With GFN1-xTB (tight binding), we obtain for In2Ga4PAs5 (space group Pmm2) (-3.6% uniaxial strain along [001]) a volume per atom of 24.0 Å3/atom.

With revTPSS, we obtain for GaAlN2 (space group P4/nmm) (-0.8% biaxial strain in the (001) plane) a volume per atom of 8.8 Å3/atom.

With r²SCAN, we obtain for HfTi2V6Mn3 (space group Immm) a volume per atom of 13.6 Å3/atom.

With GGA-PBEsol, we obtain for RuPd3 (space group Pm-3m) a volume per atom of 14.2 Å3/atom.

Calculations on ZrTi3Ta4Si4 (space group I4mm) with r²SCAN+SOC yield a volume per atom of 16.9 Å3/atom.

Calculations on MgSbO2F (space group P21/m) (-1% uniaxial strain along [001]) with r²SCAN+rVV10+SOC yield a volume per atom of 13.1 Å3/atom.

Calculations on BaNiPF (space group P4/nmm) (+0.8% biaxial strain in the (001) plane) with r²SCAN+SOC yield a volume per atom of 18.9 Å3/atom.

Calculations on KRb3Pd2H4 (space group Amm2) with GGA-PBEsol yield a volume per atom of 22.2 Å3/atom.

Calculations on InAlGa2Sb4 (space group Amm2) with r²SCAN+D4 yield a volume per atom of 30.2 Å3/atom.

Calculations on orthorhombic BaSiO3 with r²SCAN yield a volume per atom of 16.1 Å3/atom.

With GGA-PBEsol, we obtain for orthorhombic PtGe (-1.5% biaxial strain in the (100) plane) a volume per atom of 16.0 Å3/atom. In the lab, unstrained PtGe (Pnma) shows a volume of 16.08 Å³/atom (diffraction).

With PET-MAD-S 1.6+D3(BJ) (machine-learned potential), we obtain for LiNbO2 (space group P63/mmc) (+3% uniaxial strain along [11-20]) a volume per atom of 9.6 Å3/atom. As measured, unstrained LiNbO2 (P63/mmc) has a volume of 9.66 Å³/atom (diffraction).

With r²SCAN, we obtain for LiBa2CuSb2 (space group P-6m2) a volume per atom of 30.5 Å3/atom.

Calculations on CdZn3SnO6 (space group R3m) with GGA-PBEsol yield a volume per atom of 12.5 Å3/atom.

With vdW-DF-cx, we obtain for BaCa2Zn (space group P4/mmm) a volume per atom of 35.4 Å3/atom.

With GGA-PBEsol, we obtain for V3SnC2 (space group P63/mmc) a volume per atom of 11.6 Å3/atom.

Calculations on PbGeSi6 (space group R3m) with PET-MAD-S 1.6 (machine-learned potential) yield a volume per atom of 22.6 Å3/atom.

With optB86b-vdW, we obtain for Mg2LuAg (space group F-43m) a volume per atom of 21.1 Å3/atom.

With BEEF-vdW, we obtain for HfZr2Se3Te3 (space group Cm) a volume per atom of 30.4 Å3/atom.

With PET-MAD-S 1.6 (machine-learned potential), we obtain for Li2Ba2ZrS5 (space group C2/m) a volume per atom of 23.6 Å3/atom.

Calculations on YAgSe2 (space group P-421m) with SCAN+rVV10 yield a volume per atom of 24.1 Å3/atom.

With r²SCAN, we obtain for Pb2HgS3 (space group C2/m) a volume per atom of 25.8 Å3/atom.

Calculations on In5P2As3 (space group I-4m2) with HISS yield a volume per atom of 26.8 Å3/atom.

Calculations on Hf2WTiSi4 (space group Pmm2) with BEEF-vdW yield a volume per atom of 16.4 Å3/atom.